DFT results

1. Ga4InP2N2Sb (space group Cm, monoclinic), at a pressure of 2.5 GPa: LDA calculated band gap 0.00 eV
2. chalcopyrite CdSnAs2 (space group I-42d), -1.5% biaxial strain in the (001) plane: HSE06 calculated band gap 0.36 eV [lab value: unstrained CdSnAs2 (chalcopyrite, I-42d): band gap = 0.26 eV (0 K)]
3. PdBa2S (space group Imma, orthorhombic): r²SCAN calculated band gap 0.45 eV
4. PtSn2Se6 (space group C2/m, monoclinic), (001) in-plane biaxial strain of +1%: LDA calculated band gap 0.36 eV
5. Sr2IrPt3In4 (space group P-4m2): vdW-DF-C09 calculated band gap 0.00 eV
6. In4SiS3 (space group Cmmm, orthorhombic): v2-sregTM calculated band gap 0.00 eV
7. chromium diarsenide (space group Pnn2, orthorhombic), at a pressure of 5 GPa: HSE06 calculated band gap 0.00 eV
8. Hg2Cd4S3Se3 (space group P3m1), +0.8% biaxial strain in the (0001) plane: MVS calculated band gap 1.27 eV
9. Li3AgI4 (space group Amm2): DSH calculated band gap 5.42 eV
10. Pt6Pd2Si (space group Immm, orthorhombic), -1.5% axial strain in the [010] direction: rMS-RPBEl calculated band gap 0.00 eV
11. SnTl2F2Cl4 (space group C2/m, monoclinic): HSE06 calculated band gap 3.94 eV
12. La2AuZnSi2 (space group P-6m2): PBEsol calculated band gap 0.00 eV
13. face-centered cubic titanium: HSE06 calculated band gap 0.00 eV [lab value: Ti (hexagonal): band gap = 0 eV (a metal, no gap)]
14. Cu2Sb-type manganese aluminum germanide, +1% axial strain in the [100] direction: LDA calculated band gap 0.00 eV [lab value: unstrained MnAlGe (P4/nmm): band gap = 0 eV (metallic, no gap)]
15. InCdLa (space group P63mc, hexagonal): LAK calculated band gap 0.00 eV
16. Zn3Cd3S2Se4 (space group P3m1, trigonal): TASK calculated band gap 2.25 eV